Computed values

At the r²SCAN level, HfO2 (P42/nmc) shows a volume per atom of 11.1 Å³ per atom. When HfO2 (P21/c) is measured, the volume is 11.53 Å³/atom (diffraction).
According to r²SCAN, V2ZnC (P6_3/mmc, hexagonal) has a volume per atom of 11.8 Å³ per atom.
According to r2SCAN+rVV10, ZrCCl8 (P-1) has a volume per atom of 26.5 Å³ per atom.
According to r2SCAN+rVV10, Au2SnBr2F4 (Fmmm, orthorhombic) has a volume per atom of 20.2 Å³ per atom.
According to r²SCAN, HgNiMn2Se4 (Pmn2_1, orthorhombic) has a volume per atom of 24.7 Å³ per atom.
According to r2SCAN+rVV10, Sc2CF2 (Cmce, orthorhombic) has a volume per atom of 13.0 Å³ per atom.
According to r²SCAN, IrAu3Be2 (P4/mmm) has a volume per atom of 13.7 Å³ per atom.
At the r2SCAN+rVV10 level, Na3VSe4 (I-43m, cubic) shows a volume per atom of 24.1 Å³ per atom.
According to r²SCAN, AlB2-type CaB2 has a volume per atom of 12.2 Å³ per atom.
At the r²SCAN level, K2PtSbAs (P2_1, monoclinic) shows a volume per atom of 25.8 Å³ per atom.
According to r²SCAN, AgMnO4 (Cmcm, orthorhombic) has a volume per atom of 14.3 Å³ per atom. Measurements on AgMnO4 (P21/c) find a volume of 13.95 Å³/atom (diffraction).
According to PBE, RuIr2Zn (P-6m2, hexagonal) has a volume per atom of 14.2 Å³ per atom.
At the r²SCAN level, NaBF4 (P-43m) shows a volume per atom of 12.2 Å³ per atom. Measurements on NaBF4 (Cmcm) find a volume of 12.11 Å³/atom (diffraction).
At the r2SCAN+U level, Ga3MoO6 (P21/m) shows a volume per atom of 11.2 Å³ per atom.
At the r²SCAN level, MgP2O6 (I-42m, tetragonal) shows a volume per atom of 19.5 Å³ per atom.
At the PBE level, RbAu3Se2 (P-3m1, trigonal) shows a volume per atom of 32.2 Å³ per atom. In experiments on it, the volume is 28.17 Å³/atom (diffraction).
According to r2SCAN+rVV10, CsThBrCl4 (Pnma, orthorhombic) has a volume per atom of 36.6 Å³ per atom.
According to r²SCAN, RbCuCrS3 (Cmcm, orthorhombic) has a volume per atom of 21.0 Å³ per atom.
According to r²SCAN, quartz-type BAsO4 has a volume per atom of 10.3 Å³ per atom. As measured, BAsO4 (P3121) has a volume of 10.25 Å³/atom (diffraction).
At the r²SCAN level, HgCdP4N8 (P-4, tetragonal) shows a volume per atom of 11.8 Å³ per atom.
At the r²SCAN level, Ca2SnS4 (Pnma) shows a volume per atom of 26.8 Å³ per atom.
At the r2SCAN+rVV10 level, MnCrO3 (P-1) shows a volume per atom of 9.8 Å³ per atom.
At the r²SCAN level, GdNi3Sn2 (P6/mmm, hexagonal) shows a volume per atom of 17.5 Å³ per atom.
At the r²SCAN level, AgMgO2 (I4/mcm, tetragonal) shows a volume per atom of 12.1 Å³ per atom.